DFT results

According to GGA-PBE, Ti substituting for Nb in Tl3NbSe4 (I-43m) (1 in 4) has a substitution energy of 0.4 eV.
At the B3LYP level, Cu replacing Ni in Sr2NiMoO6 (strontium nickel molybdate) (#87) (substitution level 1/4) shows a calculated widest gap in the density of states around E_F of 2.265 eV, a calculated occupied-unoccupied gap of 2.265 eV, a total spin magnetic moment of the cell of 6.998 μB and a largest on-site spin moment of 1.687 μB. Experiment gives Sr2NiMoO6 (I4/m) a band gap of 2.1 eV (nanostructure, optical absorption).
According to RPBE, the (110) surface of B2 caesium chloride (11.2 Å thick layer) has an ionization energy of 5.2 eV. When CsCl (Pm-3m) is measured, the ionisation energy is 7.71 eV (photoelectric threshold).
According to PET-MAD-S 1.6+D3(BJ) (machine-learned potential), AuCl (I41/amd) has a volume per atom of 24 Å³ per atom.
According to SevenNet-l3i5 (machine-learned potential), the Ni-Al compound Ni2Al5 (#194) has a Hill shear modulus of 37.17 GPa, an isotropic Young's modulus in the Voigt–Reuss–Hill (VRH) scheme of 100.5 GPa, an elastic stiffness c11 of 146.1 GPa, an elastic stiffness c12 of 79.98 GPa, an elastic stiffness c13 of 98.35 GPa and an elastic stiffness c33 of 198.5 GPa.
At the LDA level, a nanosheet of SnSb2Te4 (#166) (2-layer stack) shows a conduction band minimum below the vacuum level of 4.5 eV.
At the r²SCAN level, the (010) surface of Nb2Cr2CN (#11) (7.6 Å thick layer) (remark: doubtful: it includes the strain energy of another functional's geometry) shows a specific surface energy of 2.8 J/m^2.
At the GGA-PBEsol level, the (11-20) surface of SnSi2Ge3 (#156) (H-capped slab of thickness 4.1 Å) shows an ionization energy of 5.0 eV.